{"formula": "HfRu2In", "sg": "P4/mmm", "xc": "PET-OMat-S (machine-learned potential)", "elastic modulus C44 [GPa]": 86.72, "Poisson's ratio νH in the Hill approximation": 0.302, "longitudinal acoustic velocity (polycrystalline average) [km s⁻¹]": 4.875, "shear sound speed (polycrystalline) [km s⁻¹]": 2.597, "Debye temperature derived from elastic moduli [K]": 337.4}
{"formula": "AgAlTe2", "sg": "R-3m", "xc": "DFT-PBEsol", "room-temperature resistivity [μΩ·cm]": 59.8}
{"formula": "Ga4AlN5", "sg": "I-4", "xc": "DFT-r2SCAN", "remark": "without LO-TO splitting", "top zone-centre optical mode [cm^-1]": 712}
{"formula": "Cd3Zn2Te5", "sg": "Imm2", "xc": "HSE12", "theoretical minimum direct band gap [eV]": 1.988, "measured": "Zn0.40Cd0.60Te (alloy, F-43m): band gap = 1.84 eV (film, 4.5 K, exciton photoluminescence plus binding energy)"}
{"formula": "CdLa3O", "sg": "Pm-3m", "case": "+2% [110] uniaxial strain", "xc": "OFR2", "E_strain [meV atom⁻¹]": 2.791, "axial stress under uniaxial loading (tensile positive) [GPa]": 1.791}
{"formula": "BaLa3Pd", "sg": "I4mm", "case": "in the unit cell of BaSr3Pd", "xc": "r2SCAN+D3(BJ)-ATM", "theoretical energy band gap [eV]": 0.00}
{"formula": "HfSe2", "sg": "Pnma", "xc": "DFT-HSE06", "volume per atom [Å3/atom]": 20.7}
{"formula": "ScYS3", "sg": "R3c", "xc": "DFT-HSE06", "theoretical energy band gap [eV]": 3.01}
{"formula": "TaMnIrAl", "sg": "F-43m", "case": "+1.5% [111] uniaxial strain", "xc": "r2SCAN50", "volume per atom [Å3/atom]": 13.9}
{"formula": "HfIrSb", "sg": "F-43m", "case": "in the unit cell of TiIrSb", "xc": "DFT-HSE06", "theoretical energy band gap [eV]": 2.39}
{"formula": "Ta4GeSiN2", "sg": "P-6m2", "case": "in the unit cell of V4GeSiN2", "xc": "HISS+SOC", "theoretical energy band gap [eV]": 0.00}
{"formula": "V6Mo3Al2Zn", "sg": "Immm", "xc": "DFT-HSE06", "volume per atom [Å3/atom]": 13.9}
{"formula": "Tl2BaSn2Te4", "sg": "C2/m", "xc": "DFT-PBEsol", "remark": "without LO-TO splitting", "top zone-centre optical mode [cm^-1]": 144}
{"formula": "LaAu2Cu2", "sg": "I4/mmm", "xc": "DFT-PBEsol", "bulk modulus [GPa]": 107}
{"formula": "MgPd2Cd3", "sg": "P6/mmm", "xc": "PET-OMat-S (machine-learned potential)", "Voigt–Reuss–Hill shear modulus [GPa]": 14.52, "Hill Young's modulus EH [GPa]": 40.78, "elastic modulus C11 [GPa]": 72.88, "elastic modulus C12 [GPa]": 64.87, "elastic modulus C13 [GPa]": 58.89, "elastic modulus C33 [GPa]": 152.4}
{"formula": "CaIrRuSn2", "sg": "I-4m2", "xc": "RPA@r2SCAN", "formation energy [eV/atom]": -0.32}